Computed values

Task: estimate the r2SCAN+U result for O3-sodium ferrite.
Answer: calculated E_gap 1.93 eV

Task: estimate the HSE06 result for RbLuF4 in Pmma.
Answer: calculated E_gap 7.96 eV

Task: estimate the HSE06 result for ordered Hg0.5Cd0.25Zn0.25Te in P-42m.
Answer: calculated E_gap 0.85 eV

Q: What does r2SCAN give for Mg2PdSb in Fm-3m?
A: The calculated E_gap is 0.00 eV.

Task: estimate the HSE06 result for half-Heusler HfCoSb.
Answer: calculated E_gap 1.48 eV

Task: estimate the HSE06 result for Li3MgZrNb3W4O24 in P2.
Answer: calculated E_gap 3.57 eV

Q: What does HSE06 give for VW6O12 in P1?
A: The calculated E_gap is 1.40 eV.

Q: What does HSE06 give for orthorhombic BWO in Pca21?
A: The calculated E_gap is 3.37 eV.

Task: estimate the HSE06 result for RuPt2P6 in P-31m.
Answer: calculated E_gap 0.00 eV

Task: estimate the r2SCAN+rVV10 result for ZnB2Se4 in I-42m.
Answer: calculated E_gap 1.44 eV

Q: What does evGW0 give for chalcopyrite zinc germanium diarsenide?
A: The calculated E_gap is 1.11 eV.
As measured, it has a band gap of 1.15 eV.

Q: What does HSE06 give for Cs2CaGeCl6 in Fm-3m?
A: The calculated E_gap is 4.71 eV.